First-principles data

BLYP predicts that SeO2 (space group P42/mbc) has a volume of 18.4 Å³ per atom. Experimentally, it has a volume of 14.75 Å³/atom (286 K, diffraction).

BLYP gives orthorhombic chrome carbide a volume of 9.1 Å³ per atom. Measurements on it find a volume of 9.02 Å³/atom (diffraction).

PBE+D3 predicts that AlB2-type YB2 (space group P6/mmm) has a volume of 11.8 Å³ per atom. As measured, it has a volume of 12.12 Å³/atom (diffraction).

vdW-DF2 predicts that 3R-indium monoselenide has a volume of 33.8 Å³ per atom.

SCAN predicts that Lu7CsSe11 (space group No. 64) has a volume of 28.2 Å³ per atom. In experiments on it, the volume is 28.19 Å³/atom (293 K, diffraction).

PBE+D3 gives BaSnS2 (space group P21/c) a volume of 28.4 Å³ per atom. In experiments on BaSnS2 (P21/c), the volume is 28.57 Å³/atom (diffraction).

MS2 gives CuBaTeF (space group No. 129) a volume of 22.5 Å³ per atom.

DFT (LDA) predicts that LaOs2 (space group P63/mmc) has a volume of 18.3 Å³ per atom. Experiment gives LaOs2 (Fd-3m) a volume of 19.29 Å³/atom (diffraction).